Crystal	Space group	Case	observed	Theory	Remark	Highest optical phonon frequency at Γ [cm^-1]
RuPt3	Pm-3m	-	-	PET-OMat-S (machine-learned potential)	without LO-TO splitting	181
LiSrZnF6	P312	-	-	HSE06	without LO-TO splitting	448
dimolybdenum nitride (Mo2N)	R-3m, rhombohedral	at 8 GPa	-	PET-OMat-S (machine-learned potential)	without LO-TO splitting	579
copper(I) perrhenate (CuReO4)	I-4, tetragonal	-	CuReO4 (I41cd): highest zone-centre phonon 955 cm⁻¹ (295 K, Raman spectroscopy)	PBEsol	without LO-TO splitting	967